Computed values

Q: What does DFT (PBEsol) give for scheelite-type BaO₄W?
A: The formation enthalpy is -2.7 eV/atom.
In the lab, it shows a formation enthalpy of -407.7 kcal/mol (298 K).

Task: estimate the MACE-MPA-0 (machine-learned potential) result for In₃O₂Y₆ (I4/mmm, no. 139).
Answer: bulk elastic modulus 57 GPa

Q: What does DFT (r2SCAN) give for ordered TaCo₆Al₀.₅Ga₀.₅ (I4/mmm, no. 139)?
A: The mean density of states in a window of roughly ±0.4 eV centred on E_F is 0.823 states/eV per atom, the spin polarisation of the electronic states near the Fermi level is -74.01 % and the maximum local spin moment is 1.775 μB.

Q: What does PET-OMAD-S (machine-learned potential) give for InNb₂Rh₂Sb (I4̄2d, no. 122)?
A: The elastic stiffness coefficient c44 is 64.72 GPa, the isotropic Poisson ratio (VRH) is 0.313, the longitudinal wave velocity of the polycrystalline aggregate is 5.161 km s⁻¹, the speed of sound (shear waves, polycrystal) is 2.695 km s⁻¹ and the elastic Debye temperature θ_D is 335.6 K.

Q: What does r2SCAN+rVV10 give for Mg₂SrZn₂ (I4/mmm, no. 139)?
A: The mean density of states in a window of roughly ±0.2 eV centred on E_F is 0.569 states/eV per atom.

Q: What does DFT (PBEsol) give for AlGa₂N₂P (P6₃mc, no. 186)?
A: The bulk elastic modulus is 136 GPa.

Q: What does TPSSh give for BaSiSr (F4̄3m, no. 216)?
A: The calculated bandgap is 0.5 eV.

Task: estimate the DFT (LDA) result for the (110) surface of MgSc3In2 (P4/mmm) (5.0 Å film) (remark: doubtful: it includes the strain energy of another functional's geometry).
Answer: surface energy 1.2 J m⁻²

Task: estimate the hybrid DFT (HSE06) result for a (112̄0)-oriented film of KScSe₂ (ca. 14 Å thick, in the ordered crystal's own setting, outermost K sites occupied by Cs).
Answer: calculated minimum direct energy gap 2.422 eV

Q: What does SevenNet-l3i5 (machine-learned potential) give for Cr₃MnRuV₃ (Pmmm, no. 47)?
A: The mean atomic volume is 13 Å³/atom.

Q: What does DFT (PBEsol) give for a neutral vacant Pt site (VPt) in La₂PtSi₂ (C2/m, no. 12) (30-atom supercell, elemental reference states)?
A: The formation enthalpy is 3.0 eV.

Q: What does DFT (r2SCAN) give for ordered Si₀.₅Ge₀.₅ (R3, no. 146)?
A: The lattice parameter a is 6.763 angstrom and the length of lattice vector c is 19.37 angstrom.

Q: What does DFT (PBEsol) give for a neutral interstitial H atom (Hᵢ) in O₂Pu₂S (P3̄m1, no. 164) (30-atom simulation cell)?
A: The calculated gap between the highest occupied and lowest unoccupied levels is 0.000 eV.

Task: estimate the SG4 result for a free-standing 2D crystal of PtTe₂ (P6₃mc, no. 186) (4 ML).
Answer: workfunction 4.2 eV
In the lab, PtTe2 (1T, P-3m1) shows a work function of 4.65 eV (single crystal, (001) face, ultraviolet photoelectron spectroscopy).

Task: estimate the r2SCAN+D3(BJ)-ATM result for a neutral N vacancy in CuH3NCl (I213) (48-atom cell, from the pure elements).
Answer: formation enthalpy 4.3 eV

Q: What does hybrid DFT (HSE06) give for a (0 0 1)-oriented CuLaZr surface (Cmcm, no. 63) (film 9.9 angstroms in thickness) (remark: doubtful: it includes the strain energy of another functional's geometry)?
A: The surface energy is 1.2 J m⁻².

Task: estimate the DFT (r2SCAN) result for ordered Hf₂Sb₀.₂₅As₀.₇₅ (Amm2, no. 38).
Answer: volumetric mass density 12.47 g/cm^3, average nearest-neighbor distance ⟨d_NN⟩ 2.776 angstrom, lattice parameter a 5.596 angstrom, b lattice parameter 5.596 angstrom, length of lattice vector c 15.09 angstrom and average bond length from As to its 9 closest atoms 2.848 angstrom

Q: What does DFT (PBEsol) give for a neutral Ru-on-Pt antisite defect (RuPt) in AgAlPtRu (F4̄3m, no. 216) (32-atom supercell, elemental reference states)?
A: The formation enthalpy is 1.4 eV.

Task: estimate the SOGGA11 result for a neutral vacant vanadium site (Va_V) (site 5 of 5) in CuGe₃V₁₂ (Pmmm, no. 47) (32-atom simulation cell).
Answer: mean density of states in a window of roughly ±0.4 eV centred on E_F 1.232 states/eV per atom

Task: estimate the mBEEF result for BaSr2Zr2PbO9 (P3m1) (remark: doubtful: the cell and its end members may not have kept one structure).
Answer: ΔE_mix vs. P3̄m1 Ba₃Zr₂PbO₉ and P3̄m1 Sr₃Zr₂PbO₉ 0.496 meV per atom

Q: What does r2SCAN+SOC give for ClCs₂I₅Nb (I4mm, no. 107) (remark: doubtful: it includes the strain energy of another functional's geometry)?
A: The formation enthalpy is -1.4 eV/atom.

Q: What does vdW-DF give for a Se-on-S substitution (SeS) (site 4 of 5) in ordered GaTe₀.₃₇₅S₀.₆₂₅ (P1, no. 1) (on 1 of 10 sublattice sites) (remark: doubtful: it includes the strain energy of another functional's geometry)?
A: The ΔE_sub is 0.3 eV.

Q: What does hybrid DFT (HSE06) give for a (1 0 0)-oriented InPd₂Y₂ surface (P4/mbm, no. 127) (film 3.8 angstroms in thickness)?
A: The workfunction is 3.2 eV.

Task: estimate the DFT (r2SCAN) result for a (1 0 0)-oriented Mn₃P surface (I4̄, no. 82) (film 8.8 angstroms in thickness) (remark: doubtful).
Answer: surface energy 1.5 J m⁻²